Computed values

| Formula | Space group | Case | Functional | Remark | Result | observed |
|---|---|---|---|---|---|---|
| NiAs-type MgSe | - | ε_biax = -0.75% in the (0001) plane | r2SCAN | - | lowest optical phonon at the zone centre (negative if imaginary) 127.6 cm⁻¹; mean lattice thermal conductivity at 300 K 5.523 W/(m K); lattice thermal conductivity across the c axis at 300 K 4.869 W/(m K); lattice thermal conductivity along the c axis at 300 K 6.833 W/(m K); mean lattice thermal conductivity at 300 K with a single isotope of each element 5.730 W/(m K) | - |
| ZnY3N | Pm-3m | - | TM | - | density of states within about 0.2 eV of the Fermi level 0.886 states/eV per atom | - |
| BaAg2SiSe4 | I-42m | +0.5% biaxial strain in the (001) plane | HSE06 | without LO-TO splitting | top optical phonon 416 cm-1 | - |
| MgO | Fm-3m | - | PET-OMAD-S (machine-learned potential) | - | bulk modulus 163 GPa | bulk modulus 164 GPa |
| Pt2Zn2Si | P-3m1 | - | MS1 | - | energy of formation -0.5 eV/atom | - |
| AlGaTe5 (aluminum gallium telluride) | I-4 | - | r2SCAN | - | energy of formation -0.3 eV/atom | - |
| AgGaGeSe4 | I-4 | uniaxial [100] strain of -1.2% | evGW0@r²SCAN | - | calculated smallest direct gap 2.373 eV | unstrained Ag0.5Ga0.5Ge0.5Se2 (alloy, I-42d): band gap 1.85 eV (optical absorption) |
| Pt4Cd | R-3m | - | r2SCAN | - | lowest optical phonon at the zone centre (negative if imaginary) 38.74 cm⁻¹ | - |